{"compound": "Sr3Nb2S7", "space_group": "C2/m", "system": "at 2 gigapascals", "method": "DFT (PBEsol)", "volume [Å³ per atom]": 22.4}
{"compound": "fcc Pd", "system": "uniaxially strained by -0.5% along [111]", "method": "DFT (PBEsol)", "volume [Å³ per atom]": 14.5, "expt.": "unstrained Pd (Fm-3m): volume = 14.71 Å³/atom (diffraction)"}
{"compound": "Mg2CdCaSe4", "space_group": "Cm", "method": "DFT (PBEsol)", "remark": "doubtful", "hole effective mass (harmonic mean over directions) [m_0]": 1.507}
{"compound": "Pb3Nb2O8", "space_group": "C2", "method": "DFT (PBEsol)", "calculated direct gap Eg,dir [eV]": 3.321}
{"compound": "Rb2Mn2NiO4", "space_group": "C2/c", "method": "PBE+U", "volume [Å³ per atom]": 17.0}
{"compound": "ordered In0.5Ga0.5N", "space_group": "Cm", "method": "RPBE", "electron effective mass m* [m_0]": 0.06}
{"compound": "Cu15Al4", "space_group": "P4/mmm", "system": "-1% biaxial strain in the (001) plane", "method": "DFT (r2SCAN)", "lattice strain Δd/d0 of the (001) planes [%]": 1.339}
{"compound": "NbTiMoN3", "space_group": "Amm2", "system": "(001) biaxial strain, ε = +1.6%", "method": "PET-OMat-S (machine-learned potential)", "volume [Å³ per atom]": 10.6}